Simulation summary

orthorhombic InAl2SbAs2 (space group Imm2, orthorhombic) | DFT-LDA | V/N: 25.9 Å3/atom
orthorhombic vanadium carbide (VC) (space group Immm, orthorhombic) | PET-MAD-S 1.6 (machine-learned potential) | V/N: 8.9 Å3/atom; vs lab value: VC (Fm-3m): volume 9.14 Å³/atom (diffraction)
hexagonal diamond silicon (space group P6_3/mmc, hexagonal) | Tersoff (force field) | V/N: 20.0 Å3/atom; vs lab value: Si (Fd-3m): volume 20.02 Å³/atom (diffraction)
monoclinic ordered Mg0.25Cd0.75O (space group Pm, monoclinic) | MACE-MPA-0+D3(BJ) (machine-learned potential) | V/N: 15.3 Å3/atom
wurtzite boron nitride | GGA-PBE | V/N: 6.0 Å3/atom; vs lab value: BN (F-43m): volume 5.91 Å³/atom (diffraction)
hexagonal germanium dioxide | LDA+U | V/N: 12.9 Å3/atom; vs lab value: volume 13.53 Å³/atom (diffraction)
BaHCl (space group P4/nmm) | GGA-PBE | V/N: 23.8 Å3/atom; vs lab value: volume 23.32 Å³/atom (diffraction)
PtSeTe (space group P3m1) | rev-vdW-DF2 | V/N: 22.6 Å3/atom
cubic HfCoSi (space group F-43m, cubic) | GGA-PBEsol | V/N: 15.6 Å3/atom
monoclinic ScNbSe4 (space group P2/m, monoclinic) | PBE+D3(BJ) | V/N: 22.1 Å3/atom
YAl4N5 (space group Immm) | SevenNet-l3i5+D3(BJ) (machine-learned potential) | V/N: 9.6 Å3/atom
B2 CoGa (space group Pm-3m, cubic) | PET-OMat-S (machine-learned potential) | V/N: 12.0 Å3/atom; vs lab value: volume 11.98 Å³/atom (diffraction)
La4CuPtO8 (space group Cmmm) | MACE-MPA-0 (machine-learned potential) | V/N: 15.2 Å3/atom
cubic Ca3AsSb (space group Pm-3m, cubic) | GGA-PBE | V/N: 33.1 Å3/atom
orthorhombic aluminum niobate (AlNbO4) (space group Pnc2, orthorhombic) | MACE-MPA-0+D3(BJ) (machine-learned potential) | V/N: 10.3 Å3/atom
2H-aluminum phosphide | GGA-PBE | V/N: 20.9 Å3/atom
NaCl-type cerium monosulfide | r²SCAN | V/N: 23.0 Å3/atom; vs lab value: volume 24.11 Å³/atom (diffraction)
diamond-cubic germanium | GGA-PBEsol | V/N: 23.2 Å3/atom; vs lab value: volume 22.63 Å³/atom (298 K, diffraction)
rhombohedral ordered Mg0.5Cd0.5Te (space group R3m, rhombohedral) | CHGNet 0.3.0 (machine-learned potential) | V/N: 35.2 Å3/atom
triclinic ordered Si0.375Ge0.625 (space group P1, triclinic) | DFT-LDA | V/N: 19.6 Å3/atom
altaite (lead telluride) | GGA-PBE | V/N: 35.2 Å3/atom; vs lab value: volume 33.73 Å³/atom (diffraction)
monoclinic Li2AgCu2Cl5 (space group C2/m, monoclinic) | MACE-MPA-0 (machine-learned potential) | V/N: 23.8 Å3/atom
triclinic Ag4Zn2Si2S5O3 (space group P1, triclinic) | MACE-MPA-0+D3(BJ) (machine-learned potential) | V/N: 17.5 Å3/atom
orthorhombic Cu2CdSnTe2S2 (space group Fmm2, orthorhombic) | GGA-PBEsol | V/N: 24.9 Å3/atom
monoclinic ordered In0.4Ga0.4Al0.2P0.8As0.2 (space group Cm, monoclinic) | r²SCAN | V/N: 22.8 Å3/atom
inverse perovskite Ba3PbO (space group Pm-3m, cubic) | MACE-MPA-0 (machine-learned potential) | V/N: 33.9 Å3/atom; vs lab value: volume 32.54 Å³/atom (diffraction)
NiSeS (space group P21/c) | PET-OMat-S (machine-learned potential) | V/N: 16.3 Å3/atom
trigonal Ti2VCN2 (space group P-3m1, trigonal) | GGA-PBE (remark: doubtful) | V/N: 9.5 Å3/atom
monoclinic TaVO5 (space group P2_1/m, monoclinic) | r²SCAN+rVV10 | V/N: 12.8 Å3/atom; vs lab value: TaVO5 (Pnma): volume 16.19 Å³/atom (diffraction)
rhombohedral ordered Cd0.5Hg0.5Se0.5Te0.5 (space group R3m, rhombohedral) | MACE-MPA-0 (machine-learned potential) | V/N: 33.9 Å3/atom
orthorhombic MgAlB4 (space group Immm, orthorhombic) | PET-OMat-S (machine-learned potential) | V/N: 8.9 Å3/atom
InGaAsSb (space group P3m1) | PET-OMAD-S+D3(BJ) (machine-learned potential) | V/N: 27.4 Å3/atom